crystal	space group	system	theory	remark	result	measured
BaCaNb2B8	Immm	-	r2SCAN+SOC	-	density of states within about 0.4 eV of the Fermi level 0.264 states/eV per atom	-
KBaSb	P4/nmm	-	hybrid DFT (HSE06)	-	onset of strong absorption (10 per μm) 2.269 eV; reflectance at 589 nm 26.44 %; refractive index at 589 nm 3.077; extinction coefficient at 589 nm 0.334; refractive index at 193 nm 0.991; extinction coefficient at 193 nm 1.101	-
MoPt4	I4/m	-1% biaxial strain in the (001) plane	mBEEF	-	volume 14.5 Å³ per atom	-
BiRhI6	C2	-2.25% uniaxial strain along [100]	r2SCAN+D3(BJ)	-	calculated band gap 1.22 eV	-
L1₂-ordered Pt3Ag	-	+2.4% biaxial strain in the (001) plane	hybrid DFT (HSE06)	doubtful	energy relative to the unstrained cell 8.005 meV/atom	-
MoNi2Al	P4/mmm	-	WC	-	calculated band gap 0.00 eV	-
TaPt8	I4/mmm	-	optB88-vdW	-	density of states within about 0.2 eV of the Fermi level 0.906 states/eV per atom	-
N2Se3O	Cc	-	r2SCAN+D3(BJ)	-	calculated band gap 1.77 eV	-
wurtzite zinc(II) sulfide	P63mc	at 6 GPa	DFT (PBEsol)	-	lowest optical phonon at the zone centre (negative if imaginary) 61.74 cm⁻¹; mean lattice thermal conductivity at 300 K 39.75 W/(m K); lattice thermal conductivity across the c axis at 300 K 40.27 W/(m K); lattice thermal conductivity along the c axis at 300 K 38.70 W/(m K); mean lattice thermal conductivity at 300 K with a single isotope of each element 46.22 W/(m K)	ZnS (F-43m) at ambient pressure: thermal conductivity 27 W/(m K) (m-ZnS grade); ZnS (phase not stated) at ambient pressure: thermal conductivity 0.27 W/(cm K) (300 K, pulse method); ZnS (wurtzite, P63mc) at ambient pressure: thermal conductivity 27 W/(m K) (in the basal plane)
NbRh2Al	P4/mmm	-	PET-OMAD-S (machine-learned potential)	without LO-TO splitting	highest zone-center phonon frequency 330 cm⁻¹	-
AuSn2	R-3m	-	DFT (PBEsol)	-	volume 24.8 Å³ per atom	AuSn2 (Pbca): volume 23.72 Å³/atom (diffraction)
Ag2Zn	I4/mmm	-	optB88-vdW	-	volume 17.1 Å³ per atom	-
MgTaRh2	P4/mmm	on the lattice of MgWRh2	PBEsol+DMFT	-	largest lasting moment of a d shell in the paramagnet 0.044 μB; largest instantaneous moment of a d shell 1.156 μB; mass enhancement of the quasiparticles 1.049	-
PbCdBr2I2	C2/m	-	HSE06+D3(BJ)	-	calculated band gap 3.35 eV	-
WVGeSi3	Cm	-	PET-OMAD-S (machine-learned potential)	-	formation energy -0.39 eV per atom	-
GeSbSe3	R-3	-0.5% uniaxial strain along [1-100]	PET-OMat-S+D3(BJ) (machine-learned potential)	-	energy relative to the unstrained cell 0.109 meV/atom; uniaxial stress, positive in tension -0.256 GPa	-